Calculated properties

* Pb4(BO3)2(SO4) (#14): rev-vdW-DF2 mean atomic volume 14.8 Å3/atom; vs experiment: volume = 14.55 Å³/atom (294 K, diffraction)